Co9FeN3Ni2 in #164 by PBEsol+DMFT -> calculated bandgap energy 0.00 eV
Cl5CsFTcTl in #44 by HSE06 (remark: doubtful: the run may have ended in a false, metastable or unconverged electronic or spin state) -> calculated bandgap energy 0.00 eV
La8Pt2Se2TeS3 in C2/m by PET-OMAD-S (machine-learned potential) -> cell volume per atom 26.9 Å³/atom
BaLiSi in #194 by r2SCAN (remark: doubtful: it relaxed to a cell whose proportions differ from the given one's by over 8%; without LO-TO splitting) -> top zone-centre optical mode 302 cm-1
CoMn3Sn2V2 in #160 by r2SCAN -> calculated bandgap energy 0.00 eV
LaMg2O6Ta in #148, +2% uniaxial strain along [11-20] by HSE06 -> calculated minimum direct band gap 5.800 eV, elastic strain energy 3.459 meV atom⁻¹, uniaxial stress (+ tensile, − compressive) 4.539 GPa
BaGa2Ni in #63 by HSE06 -> density of states N(E) averaged over approximately EF ± 0.2 eV 0.432 states/eV per atom
Mg5SSeTe3 in #160 by r2SCAN -> volumetric mass density 3.436 g/cm³, ⟨dNN⟩ 2.622 Å, lattice constant a 4.373 Å, cell length c 53.88 Å, avg. NN distance at the Mg site (4 neighbors) 2.688 Å
C10H14O4Pt in #2, at 2 GPa by rVV10 (remark: doubtful: two programs disagree under rVV10) -> direction-averaged hole mass mh (harmonic mean) 1.740 m_e
BaS4Ti in #15 by SevenNet-l3i5 (machine-learned potential) -> enthalpy of formation -1.32 eV/atom
Ti2Rh4Ni2B in I4/mmm by HSE06 -> cell volume per atom 12.5 Å³/atom
tetragonal BaCoS2 in P4/nmm by MS-PBEl -> density of states N(E) averaged over approximately EF ± 0.2 eV 0.551 states/eV per atom, spin polarization ratio near the Fermi energy -29.72 %, highest spin magnetic moment among all atomic sites 1.691 μB [measured: ordered moment 3 μB (for Co, roughly, by neutron diffraction, on a powder)]
Pb6STe5 in #12, -2% biaxial strain in the (010) plane by r2SCAN -> distance from S to its farthest first-shell neighbor 3.070 Å, strain perpendicular to the (010) plane 1.426 %
Ca2Cd3Cu2 in #12, -1.6% biaxial strain in the (001) plane by PET-OMat-S (machine-learned potential) -> elastic strain energy 2.453 meV atom⁻¹, average in-plane stress (tensile positive) -1.122 GPa
AlKSe2 in #122, at 2 GPa by LDA -> cell volume per atom 24.9 Å³/atom
Hf4MnRu in #59 by PBEsol -> density of states N(E) averaged over approximately EF ± 0.4 eV 0.710 states/eV per atom
C16H22Br6F2As2Sn in #2 by SevenNet-l3i5+D3(BJ) (machine-learned potential) -> compression modulus 9 GPa
BiOF, sheet by r2SCAN -> electron affinity (EA) 2.88 eV
Au4Ge in #87 by PBEsol -> lowest Γ-point phonon frequency excluding acoustic modes (imaginary reported as negative) 55.99 cm-1
SSeTa in #164 by LDA -> density of states N(E) averaged over approximately EF ± 0.4 eV 0.500 states/eV per atom
CoGe in #194, started as wurtzite by RPA@r2SCAN -> ΔE relative to C2/m 526.6 meV atom⁻¹
MnCo3Ga2 in P-3m1 by TPSS -> magnetic moment per atom 0.77 μ_B/atom
CuLaPd in #189 by optPBE-vdW -> enthalpy of formation -0.58 eV/atom
S2Zr in #166 by HSE06 -> calculated bandgap energy 1.53 eV [measured: S2Zr (phase not stated): band gap 1.7 eV (bulk)]